MgIr3B (Pm-3m)
functional: DFT (r2SCAN)
ρ: 14.88 g/cm^3
E_coh: 6.13 eV/atom
DOS(EF): 0.354 per eV per atom

NbO-type MoN
functional: DFT (PBE)
shear modulus G: 193 GPa
E-modulus: 481 GPa
observed: MoN (P63mc): shear modulus 190 GPa (ultrasonic sound velocities)

LiAlSe2 (Pna21)
functional: DFT (r2SCAN)
ρ: 3.42 g/cm^3
energy relative to competing phases: -101 meV per atom
E_coh: 3.82 eV/atom

RbLuSiO4 (P21)
functional: hybrid DFT (HSE06)
atomic volume: 15.8 Å^3/atom

Li3As (Fm-3m)
functional: r2SCANh
computed minimum direct band gap: 3.58 eV
ρ: 2.80 g/cm^3
energy relative to competing phases: 30 meV per atom
observed: Li3As (hexagonal, P63/mmc): density 2.42 g/cm³ (calculated from crystal structure)

PtCu2Te (F-43m), spin-paired calculation
functional: DFT (r2SCAN)
ρ: 11.68 g/cm^3
E_coh: 3.74 eV/atom
DOS(EF): 0.381 per eV per atom

VCoB2 (Amm2), no spin
functional: DFT (r2SCAN)
B0: 289 GPa

LaAuO2 (Cmcm)
functional: r2SCAN+rVV10
atomic volume: 17.3 Å^3/atom

MoO3 (P63)
functional: hybrid DFT (HSE06)
atomic volume: 12.3 Å^3/atom
observed: MoO3 (Pnma): volume 12.69 Å³/atom (diffraction)

FeVF8 (C2/m)
functional: r2SCAN+U
maximum local magnetic moment: 4.08 Bohr magnetons
magnetisation μ0M: 0.00 T
FM stabilisation energy against the most favourable competing order: -94 meV per magnetic atom

Co2S3 (R-3c)
functional: DFT (PBE)
atomic volume: 14.0 Å^3/atom

MgMnVF6 (P42nm)
functional: r2SCAN+U
atomic volume: 12.2 Å^3/atom